BEEF-vdW predicts that trigonal Pb2Se6Te in P-31m, No. 162 has an E_f of -0.05 eV atom⁻¹.

SOGGA gives cubic CrRb3Te4 in I-43m, No. 217 a mean density of states in a window of roughly ±0.2 eV centred on EF of 0.514 states/eV per atom, a DOS spin polarization near EF of 99.82 % and a maximum site-projected spin moment of 1.409 μB.

PET-OMat-S (machine-learned potential) gives monoclinic As3In7P2Sb2 in Cm, No. 8 (remark: without LO-TO splitting) a highest optical phonon frequency at Γ of 294 cm^-1.

r2SCAN+SOC predicts that hexagonal CaInSn in P63/mmc, No. 194 (at 0.5 GPa) (remark: doubtful) has a mean density of states in a window of roughly ±0.2 eV centred on EF of 0.314 states/eV per atom.

r2SCAN+D3(BJ) predicts that monoclinic C16H12Se2 in P21/c, No. 14 has a directionally averaged hole effective mass (harmonic mean) of 5.000 mₑ.

mBJ predicts that Ga8P7As in Fmm2 (remark: doubtful) has an electron effective mass m* of 0.48 mₑ.

PBEsol+DMFT gives Y5Nb2O12 in C2/m (+1% biaxial strain in the (001) plane) a largest local d moment surviving at long times in the paramagnet of 0.125 μB, a maximum equal-time d-shell moment of 1.412 μB and a m*/m_band of 1.205.

HSE06+D3 predicts that triclinic C7H9NO2S in P1, No. 1 (at 2 GPa) has a maximum first-shell O–neighbour separation r_max of 1.430 angstrom and a change in cell volume of -10.66 %.

hybrid DFT (HSE06) predicts that orthorhombic AlBCu2S4 in Aem2, No. 39 has a calculated bandgap energy of 2.05 eV.

DFT (PBEsol) gives orthorhombic CuNaSe in Cmme, No. 67 (-2% biaxial strain in the (001) plane) an a-axis lattice constant of 6.710 angstrom, a lattice constant b of 8.369 angstrom, a lattice constant c of 5.195 angstrom, a calculated density of 3.769 g/cm³, an average nearest-neighbor distance of 2.464 angstrom and a shortest Cu–neighbor distance in the first coordination shell of 2.247 angstrom.

hybrid DFT (HSE06) gives orthorhombic HfO2 in Pmn21, No. 31 (+2.25% shear strain between [100] and [010]) (remark: doubtful) a directionally averaged hole effective mass (harmonic mean) of 2.938 mₑ.

MACE-MPA-0 (machine-learned potential) predicts that tetragonal Au4CeIn2Y in P4/mmm, No. 123 has a volume per atom of 22.3 Å^3/atom.

HISS gives tetragonal CoPt9W2 in P4/mmm, No. 123 a calculated bandgap energy of 0.00 eV.

hybrid DFT (HSE06) predicts that trigonal AuLaSb2Zn in P3m1, No. 156 has a volume per atom of 27.9 Å^3/atom.

PET-OMAD-S (machine-learned potential) gives cubic Cs2I6Nb in Fm-3m, No. 225 (-2.4% biaxial strain in the (110) plane) a ΔE vs. the undeformed cell of 4.145 meV atom⁻¹ and an average in-plane stress (tensile positive) of -0.690 GPa.

DFT (r2SCAN) gives tetragonal AcInOTe2 in P4/nmm, No. 129 a directionally averaged hole effective mass (harmonic mean) of 0.397 mₑ.

PET-OMat-S (machine-learned potential) gives trigonal Cd3Mg3S4Se2 in P3m1, No. 156 (+1.5% biaxial strain in the (0001) plane) a ΔE vs. the undeformed cell of 3.043 meV atom⁻¹ and an average in-plane stress (tensile positive) of 1.235 GPa.

HSE06+D3(BJ) predicts that Zr4S2Se5Te in P3m1 (-1% biaxial strain in the (0001) plane) has a calculated bandgap energy of 0.00 eV.

r2SCAN+D3(BJ) gives orthorhombic CO2 in Pbcn, No. 60 (at 1 GPa) an electron effective mass m* of 0.72 mₑ.

DFT (PBEsol) gives tetragonal GeLi2PbSe4 in I-42m, No. 121 (remark: without LO-TO splitting) a highest optical phonon frequency at Γ of 370 cm^-1.

PET-MAD-S 1.6 (machine-learned potential) predicts that CrB-type BV in Cmcm, No. 63 has a volume per atom of 9.0 Å^3/atom. In experiments on BV (Cmcm), the volume is 9.16 Å³/atom (295 K, diffraction).

DFT (r2SCAN) gives RuAuNi4Si6 in Pmm2 a calculated density of 7.786 g/cm³, an average nearest-neighbor distance of 2.334 angstrom, an a-axis lattice constant of 3.013 angstrom, a lattice constant b of 3.385 angstrom, a lattice constant c of 14.66 angstrom and an average nearest-neighbor distance at the 12-coordinate Au site of 2.740 angstrom.

DFT (PBEsol) predicts that β-Li3O4P (-3% uniaxial strain along [100], other dimensions held) has a static dielectric constant ε0 of 5.2.

hybrid DFT (HSE06) predicts that trigonal GeSSc4Te6 in P-3m1, No. 164 has a calculated bandgap energy of 0.62 eV.

DFT (LDA) predicts that tetragonal Au4W in I4/m, No. 87 has a mean density of states in a window of roughly ±0.2 eV centred on EF of 0.984 states/eV per atom.

DFT (PBEsol) gives monoclinic Cr10W in C2/m, No. 12 (+0.5% biaxial strain in the (010) plane) a mean density of states in a window of roughly ±0.4 eV centred on EF of 0.769 states/eV per atom, a ΔE vs. the undeformed cell of 1.078 meV atom⁻¹ and an average in-plane stress (tensile positive) of 2.917 GPa.

OFR2 gives trigonal Al2N2NbV3 in P3m1, No. 156 a mean density of states in a window of roughly ±0.2 eV centred on EF of 0.580 states/eV per atom.

revTPSS gives tetragonal FeMgSc2 in P4/mmm, No. 123 (+1% biaxial strain in the (001) plane) a mean density of states in a window of roughly ±0.2 eV centred on EF of 0.416 states/eV per atom, a ΔE vs. the undeformed cell of 1.398 meV atom⁻¹ and an average in-plane stress (tensile positive) of 1.505 GPa.

DFT (PBEsol) predicts that MnIr3Al2 in P-3m1 (remark: without LO-TO splitting) has a highest optical phonon frequency at Γ of 335 cm^-1.

DFT (r2SCAN) predicts that tetragonal ordered Hf0.5Ti0.5Rh3 in P4/mmm, No. 123 (-1.2% biaxial strain in the (001) plane) has a mean density of states in a window of roughly ±0.2 eV centred on EF of 0.843 states/eV per atom, a ΔE vs. the undeformed cell of 5.045 meV atom⁻¹ and an average in-plane stress (tensile positive) of -4.629 GPa.

vdW-DF-cx predicts that cubic Hf4Ir3Pt4RhZn4 in P-43m, No. 215 has a mean density of states in a window of roughly ±0.4 eV centred on EF of 0.528 states/eV per atom.

r2SCAN+D3(BJ)-ATM gives TaTi5C4 in P3m1 a mean density of states in a window of roughly ±0.2 eV centred on EF of 0.336 states/eV per atom, a DOS spin polarization near EF of 10.97 % and a maximum site-projected spin moment of 0.291 μB.